According to DFT (PBEsol), 4H-SiC in P63mc (remark: without LO-TO splitting) has a highest zone-center phonon of 910 cm⁻¹. Experimentally, SiC (3-layer polytype, F-43m) has a highest zone-centre phonon of 795 cm⁻¹ (Raman).
According to MEAM (force field), Mn2Fe3 in Fmmm (at 3 GPa) has a volume of 12 Å³ per atom.
At the SevenNet-0+D3(BJ) (machine-learned potential) level, Y4O4I3Br in Cm (remark: without LO-TO splitting) shows a highest zone-center phonon of 485 cm⁻¹.
According to PET-OMAD-S (machine-learned potential), TiNbGe in P-62m has a formation energy of -0.6 eV per atom.
At the r²SCAN+D3(BJ) level, vanadyl arsenate in P4/nmm (with the lattice vectors of VPO5) (remark: without LO-TO splitting) shows a highest zone-center phonon of 1042 cm⁻¹.
At the AM05 level, baddeleyite-type NbNO (biaxially strained by +0.5% in the (010) plane) shows an energy relative to the unstrained cell of 0.607 meV/atom and a mean in-plane stress, positive in tension of 2.239 GPa.
According to r2SCAN meta-GGA, MgZn3S2Se2 in Amm2 has a formation energy of -1.1 eV per atom.
According to DFT (PBEsol), LiBaAs in P63/mmc has a volume of 26 Å³ per atom.
According to RPA@r²SCAN, Nb2GaC MAX phase in P63/mmc has a formation energy of -0.6 eV per atom.
According to rev-vdW-DF2, InGa3AlN5 in R3m (remark: doubtful: it includes the strain energy of another functional's geometry) has a formation energy of -0.6 eV per atom.
According to DFT (PBEsol), KLiBe2As2 in P-3m1 has a calculated band gap of 1.3 eV.
At the DFT (PBEsol) level, MgZnO2 in P4/nmm (remark: doubtful: two programs disagree under PBEsol) shows a lattice thermal conductivity along the c axis at 300 K of 10.33 W/(m K).
At the r2SCAN meta-GGA level, InAlP2 in R3m shows a lowest optical phonon at the zone centre (negative if imaginary) of 49.19 cm⁻¹, a mean electronic relative permittivity of 8.306 and a long-wavelength refractive index (mean over directions) of 2.882. In experiments on InAlP2 (alloy, F-43m), the refractive index is 2.9251 (film, at 1735.21 nm, spectroscopic ellipsometry at 1.735 µm).
According to DFT-LDA, La3YO8 in Cm has an electron effective mass of 1.29 electron masses.
According to HSE06 hybrid DFT, Mo2RhPt in Pmmm (remark: doubtful: it includes the strain energy of another functional's geometry) has a formation energy of -0.3 eV per atom.
According to MACE-MPA-0 (machine-learned potential), Nb2VMn in Fm-3m has a shear modulus (Hill average) of 55.02 GPa, a Young's modulus (Hill average) of 150.8 GPa, an elastic constant C11 of 317.8 GPa, an elastic constant C12 of 131.3 GPa, an elastic constant C44 of 38.08 GPa and a Poisson's ratio (Hill average) of 0.370.
At the Stillinger-Weber (force field) level, Cd5HgZn2Te8 in P3m1 shows a volume of 32 Å³ per atom.
According to DFT (PBEsol), Mg4AsPN6 in Cm has a hole mass (harmonic mean over directions) of 1.327 m_e, a shear modulus (Hill average) of 76.24 GPa, a Young's modulus (Hill average) of 194.7 GPa, a highest zone-centre vibration of the computed cell of 956.0 cm⁻¹, an energy of mixing from Mg2PN3 and Mg2AsN3 in the Cmc21 structure of 6.664 meV/atom and a Poisson's ratio (Hill average) of 0.277.
According to DFT (PBEsol), MgLiAgTiSe4 in I-4 has a volume of 25 Å³ per atom.
According to HSE06 hybrid DFT, LuNaSSe in R-3m has a calculated smallest direct gap of 3.486 eV.
According to rev-vdW-DF2, indium monotelluride in R-3m (remark: doubtful: the gap is so narrow that the bands may be crossed or inverted) has a calculated smallest direct gap of 0.090 eV. As measured, InTe (I4/mcm) has a band gap of 0.22 eV (polycrystal, optical absorption).
According to GAM, Sc2Ag3 in I4/mmm has a bulk modulus of 70 GPa.
According to r2SCAN meta-GGA, Pb4SnSSe4 in R3m has a formation energy of -0.6 eV per atom.
According to r²SCAN+SOC, AuAg in Pmmn has a volume of 17 Å³ per atom.
According to r2SCAN meta-GGA, Ge8SiC in Imm2 (biaxially strained by -3.6% in the (001) plane) has a longest distance from C to its first shell of neighbours of 2.137 Å and a strain normal to the (001) plane of 2.521 %.
According to DFT (PBEsol), W2RuPt3Ni2 in Fmmm has a volume of 14 Å³ per atom.
According to DFT (PBEsol), Ga5As4Sb in I-4m2 has a shear modulus (Hill average) of 39.70 GPa, a Young's modulus (Hill average) of 98.85 GPa, an elastic constant C11 of 125.2 GPa, an elastic constant C12 of 22.85 GPa, an elastic constant C13 of 46.08 GPa and an elastic constant C33 of 101.4 GPa.
According to r²SCAN+D3(BJ), 3R-tungsten disulfide (+4.5% (0001) biaxial strain, out-of-plane dimension fixed) has a calculated smallest direct gap of 1.438 eV. In experiments on unstrained WS2 (3R, R3m), the smallest direct gap is 2.06 eV (77 K, A exciton transition energy, exciton binding not added).
At the HSE06 hybrid DFT level, In3Ga2AlAs6 in P3m1 shows a calculated band gap of 0.7 eV.
At the DFT (PBEsol) level, Li2ScTlS2Se2 in P1 shows a mean electronic relative permittivity of 6.150 and a long-wavelength refractive index (mean over directions) of 2.480.
According to r2SCAN meta-GGA, ZnCd5S2Te4 in P3m1 has a lowest optical phonon at the zone centre (negative if imaginary) of 19.29 cm⁻¹, a mean lattice thermal conductivity at 300 K of 3.279 W/(m K), a lattice thermal conductivity across the c axis at 300 K of 3.681 W/(m K) and a mean lattice thermal conductivity at 300 K with a single isotope of each element of 3.324 W/(m K).
At the DFT (PBEsol) level, LiAlC2O6 in R-3 shows a bulk modulus of 84 GPa.